Calculated properties

PBEsol predicts that RbO (space group No. 71) has a m$_h$* (harmonic average over directions) of 2.470 m_0.
PET-OMat-S (machine-learned potential) gives CoNiPd (space group P3m1) a C44 of 69.55 GPa and a maximum zone-centre vibrational frequency of the computational cell of 270.5 cm-1.
In experiments on WMoSe2S2 (alloy, P63/mmc), the optical gap is 1.74 eV (nanostructure, UV-Vis absorbance). HSE06@PBE gives WMoSe2S2 (space group P3m1) (4 + 4 superlattice) a calculated E$_{gap}$ of 1.16 eV.
HSE06 gives a sheet of molybdenum ditelluride an ionization energy of 5.21 eV.
WC predicts that a sheet of vanadium ditelluride (bilayer, 0° twist, Te at the hollow site) has a maximum local spin moment of 0.942 μ_B.
PBE predicts that Cu2NiSn (space group Cmcm) has a calculated E$_{gap}$ of 0.00 eV.
LDA predicts that RuPtIr2Co2 (space group Pm) (2/2 SL) has a cell volume per atom of 12.8 Å3/atom.
PBE+D3(BJ) predicts that WSTe (space group No. 160) has a calculated E$_{gap}$ of 0.53 eV.
HSE06@PBE predicts that potassium niobate (space group No. 221) has a calculated E$_{gap}$ of 3.31 eV.
LDA (VWN) gives Co$_2$Pt$_2$CuNi (space group No. 31) ((2+2) SL) (remark: doubtful: the average over energy may be far from the value at the Fermi level itself, and can even change the other way) a N(E) within ~0.4 eV of E$_F$ of 1.106 states/eV per atom.
PBEsol gives InAlSbAs (space group R3m) an E$_{form}$ of -0.18 eV atom⁻¹.
PBE+D3 predicts that a sheet of indium monoselenide (two monolayers stacked with a 180° twist, selenium above indium) has an ionization energy of 5.66 eV.
revPBE predicts that Mn2FePdNi4 (space group P-4m2) (1 + 1 superlattice) has a N(E) within ~0.4 eV of E$_F$ of 1.090 states/eV per atom, a degree of spin polarisation around E$_F$ of -10.34 % and a maximum local spin moment of 3.120 μ_B.
rVV10 predicts that a sheet of indium(III) telluride has a N(E) within ~0.2 eV of E$_F$ of 0.411 states/eV per atom.
HSE06@PBE gives a sheet of tungsten ditelluride (bilayer, parallel stacking, Te over W) (remark: doubtful) an ionization energy of 4.71 eV.
LDA gives BaSrTaSnO$_6$ (space group No. 99) ((1+1) SL) a N(E) within ~0.4 eV of E$_F$ of 0.240 states/eV per atom.
Measurements on Tc (P63/mmc) find a band gap of 0 eV (a metal, no gap). WC gives technetium (space group No. 225) a calculated E$_{gap}$ of 0.00 eV.
r2SCAN+rVV10 gives a sheet of MoSe2 (two layers, turned 180°, Se over a hollow) an electron affinity (EA) of 4.00 eV.
LDA predicts that PbGeSn2S2Se2 (space group P4/mmm) (2 + 2 superlattice) has a theoretical density of 6.459 g/cm^3, an average nearest-neighbor distance ⟨d$_{NN}$⟩ of 2.786 angstrom, a lattice parameter a of 4.065 angstrom, a lattice constant c of 23.01 angstrom, a mean Pb–neighbor distance (6 nearest neighbors) of 2.921 angstrom and a mean Ge–neighbor distance (6 nearest neighbors) of 2.829 angstrom.
r2SCAN+D3(BJ) predicts that a sheet of SnSTe (two monolayers stacked with a 180° twist, tellurium above sulfur) has a N(E) within ~0.2 eV of E$_F$ of 0.289 states/eV per atom and a bilayer E$_{bind}$ per unit area of 0.192 J/m2.
PBE predicts that In2GaAlAs4 (space group Pm) has an E$_{form}$ of -0.29 eV atom⁻¹.
PBE gives Zn$_4$S$_2$TeSe (space group No. 115) ((1+1) SL) a G$_{VRH}$ of 28.07 GPa, a Hill Young's modulus E$_H$ of 72.53 GPa, a C11 of 104.9 GPa, a C12 of 25.53 GPa, a C13 of 45.60 GPa and a C33 of 79.43 GPa.
As measured, Y2O3 (Ia-3) has a volume of 14.91 Å³/atom (diffraction). PET-OMat-S+D3(BJ) (machine-learned potential) predicts that A-type yttrium oxide (space group No. 164) has a cell volume per atom of 13.5 Å3/atom.
Experimentally, ZrN (Fm-3m) has a volume of 11.99 Å³/atom (diffraction). r²SCAN predicts that ZrN (space group P63/mmc) has a cell volume per atom of 12.1 Å3/atom.
rev-vdW-DF2 gives a sheet of tantalum disulfide a N(E) within ~0.2 eV of E$_F$ of 0.526 states/eV per atom.
HSE06 predicts that BaPbAsI (space group No. 25) has a calculated E$_{gap}$ of 0.52 eV.
PBE+D3(BJ) predicts that a sheet of Sb$_2$Se$_2$Te has a calculated lowest direct band-gap energy E$_{dir}$ of 0.973 eV.
PBE gives YLuO$_3$ (space group No. 156) ((3+3) SL) a m$_h$* (harmonic average over directions) of 0.876 m_0.
PBE+D3(BJ) predicts that a sheet of tin diselenide (bilayer, parallel stacking, Se over Sn) has an electron affinity (EA) of 5.46 eV.
HSE06@PBE gives a sheet of tungsten disulfide (bilayer, 0° twist, S atop S) an electron affinity (EA) of 3.53 eV.
LDA gives AlGaPAs (space group No. 115) ((2+2) SL) a m$_h$* (harmonic average over directions) of 0.215 m_0.
PW91 predicts that ZnHgS$_2$ (space group No. 31) has an E$_{form}$ of -0.58 eV atom⁻¹.